Calculated properties

Calculations on a (101) slab of intermetallic Mg4Pt5Cu in P4/mmm (11.6 Å thick film) with DFT (r2SCAN) (remark: doubtful) yield a density of states within about 0.2 eV of the Fermi energy of 0.323 states/eV per atom.

With DFT (PBEsol), we obtain for a (010) slab of cadmium mercury zinc selenide CdHgZnSe3 in Cm (6.3 Å thick film) an electron affinity χ of 4.24 eV.

With PET-MAD-S 1.6 (machine-learned potential), we obtain for polonium in Pm-3m a volume of 36.8 Å^3/atom. In the lab, Po (Pm-3m) shows a volume of 37.43 Å³/atom (283 K, diffraction).

Calculations on a neutral S vacancy (site 8 of 8) in Mg2HgZn5S8 in P3m1 (64-atom cell, from the pure elements) with hybrid DFT (HSE06) (remark: doubtful: it includes the strain energy of another functional's geometry) yield a ΔEf of 4.03 eV.

With DFT-LDA, we obtain for a Ti_Zr center in HfZrSbAs in P63mc (substituted fraction x = 1/8) (remark: doubtful: it includes the strain energy of another functional's geometry) a substitution energy of 0.66 eV.

Calculations on the (100) surface of Rh3In in Pmmn (9.0 Å film) with r2SCAN+D3(BJ) yield a density of states within about 0.2 eV of the Fermi energy of 1.194 states/eV per atom.

With N12-SX, we obtain for the manganese aluminum silicide MnAlSi in I4mm a theoretical widest gap in the density of states around EF of 2.177 eV and a theoretical E_LUMO − E_HOMO of 2.177 eV.

With PBEsol+SOC, we obtain for a N_S center in K2Li2SSe in P4mm (substituted fraction x = 1/4) a net spin magnetization integrated over the cell of 0.999 μ_B, a largest single-site spin moment (m_max) of 0.520 μ_B and a largest orbital moment magnitude on any atom of 0.001 μ_B.

With MACE-MPA-0 (machine-learned potential), we obtain for W2Mo13 in P-1 an incompressibility of 317 GPa.

Calculations on a (110) slab of intermetallic V3Rh7 in C2/m (14.5 Å thick film) with hybrid DFT (HSE06) (remark: doubtful: it includes the strain energy of another functional's geometry) yield a surface formation energy of 2.71 J/m^2.

Calculations on a (100) slab of Cd4AsSe2I in I-42m (12.4 Å thick film) with PET-OMat-S+D3(BJ) (machine-learned potential) yield a surface formation energy of 0.46 J/m^2.

Calculations on the zirconium iron aluminum silicide Zr3FeAl3Si2 in P-62m with hybrid DFT (HSE06) yield a theoretical band-gap energy of 0.00 eV.

Calculations on Mn2Co8Al3In3 in Pm with HISS yield a density of states within about 0.4 eV of the Fermi energy of 0.288 states/eV per atom, a DOS spin polarization near EF of -25.93 % and a largest single-site spin moment (m_max) of 3.919 μ_B.

With DFT (r2SCAN), we obtain for BaPdO3 in C2/m (remark: doubtful) an electron effective mass m* of 1.16 m₀.

With DFT (PBEsol), we obtain for a neutral v_Ge center in magnesium rhodium aluminum germanide Mg2RhAl4Ge2 in C2/m (36-site supercell) a density of states within about 0.4 eV of the Fermi energy of 0.281 states/eV per atom.

Calculations on a neutral P_i center in In7GaP4As4 in R3m (supercell size: 48 atoms, reference: pure elements) with vdW-DF (remark: doubtful: it includes the strain energy of another functional's geometry) yield a ΔEf of 3.33 eV.

With DFT (r2SCAN), we obtain for a (101) slab of intermetallic Nb5IrRh4 in P4/mmm (11.2 Å thick film) a density of states within about 0.2 eV of the Fermi energy of 0.790 states/eV per atom.

Calculations on an In_Ag center (4-fold site) in intermetallic Ba2Ag3GaSn4 in P-4m2 (substituted fraction x = 1/12) with DFT (PBEsol) yield a density of states within about 0.4 eV of the Fermi energy of 0.367 states/eV per atom.

With WC, we obtain for the (010) surface of Hf2S3 in C2/m (15.9 Å film) a density of states within about 0.2 eV of the Fermi energy of 0.384 states/eV per atom.

Calculations on a Bi_Pt center (site 4 of 4) in a sheet of ordered PtS0.75Se1.25 (8.33% Bi doping) with hybrid DFT (HSE06) (remark: doubtful) yield an electron affinity χ of 4.75 eV.

Calculations on a neutral Co_Ga center in cobalt gallium germanide Co3Ga3Ge in R-3m (28-site supercell) with DFT (r2SCAN) yield a density of states within about 0.4 eV of the Fermi energy of 0.441 states/eV per atom, a DOS spin polarization near EF of 1.44 %, a net spin magnetization integrated over the cell of 9.082 μ_B and a largest single-site spin moment (m_max) of 2.010 μ_B.

Calculations on Na4BaAs2 in R-3m with DFT (PBEsol) yield an incompressibility of 28 GPa.

With r2SCAN+D3(BJ)-ATM, we obtain for a Sb_Mo center (next to 3 S and 3 Se) in Mo2V2S5Se3 in P1 (substituted fraction x = 1/4) (remark: doubtful: a missing or small moment may come from starting with too little spin, or none) a density of states within about 0.4 eV of the Fermi energy of 0.494 states/eV per atom.

With PBEsol+D3(BJ), we obtain for a (100) slab of rubidium copper trichloride in I4/mcm (14.1 Å thick film) a work function φ of 6.35 eV.

With PBEsol+D3(BJ), we obtain for a (010) slab of SrTlO2Br in P21/m (8.7 Å thick film) a theoretical band-gap energy of 2.10 eV.

With DFT (PBEsol), we obtain for intermetallic W2Co3Pt4 in C2/m a lattice parameter a of 8.597 Å, a unit-cell edge length b of 3.770 Å, a length of lattice vector c of 7.963 Å, a theoretical density of 18.10 g/cm3, a mean distance to the closest neighbouring atom of 2.568 Å and a β (conventional cell) of 109.6 degrees.

With MS-B86bl, we obtain for a (110) slab of ordered Hf0.8Ti0.2N in I4/m (5.0 Å thick film) a density of states within about 0.2 eV of the Fermi energy of 0.424 states/eV per atom.

With DFT (PBEsol), we obtain for the (11-20) surface of Ni2CuAl5 in R3m (6.9 Å film) a density of states within about 0.2 eV of the Fermi energy of 0.548 states/eV per atom.

Calculations on a neutral Zn vacancy (site 2 of 3) in Zn3Al2O6 in R3m (44-atom cell, from the pure elements) with MACE-MPA-0 (machine-learned potential) yield a ΔEf of 4.67 eV.

With DFT (r2SCAN), we obtain for an As_O center (1-fold site) in a sheet of zirconium tungstate (substituted fraction x = 1/24) (remark: doubtful) an ionisation energy of 6.76 eV.

With DFT (PBEsol), we obtain for K2Rh2Se3S in Cm (remark: doubtful) a static dielectric constant κ of 13.3.

Calculations on a W_Zr center (site 1 of 2) in hafnium zirconium niobium nitride Hf2Zr2NbN5 in C2 (substituted fraction x = 1/6) with HISS yield a density of states within about 0.4 eV of the Fermi energy of 0.218 states/eV per atom.